{"compound": "fluorite-type AuIn2", "method": "LDA", "volume per atom [Å3/atom]": 22.5, "experimental value": "volume = 22.91 Å³/atom (diffraction)"}
{"compound": "InSb2S4Cl", "space_group": "C2/m, no. 12", "method": "RPBE", "remark": "it relaxed far from the starting structure", "volume per atom [Å3/atom]": 33.3, "experimental value": "volume = 24.32 Å³/atom (293 K, diffraction)"}
{"compound": "Na2In2SiS6", "space_group": "Cc", "method": "LDA", "volume per atom [Å3/atom]": 23.5, "experimental value": "volume = 24.43 Å³/atom (293 K, diffraction)"}
{"compound": "zinc-blende ZnS", "space_group": "F-43m", "method": "r2SCAN", "volume per atom [Å3/atom]": 19.6, "experimental value": "volume = 19.09 Å³/atom (diffraction)"}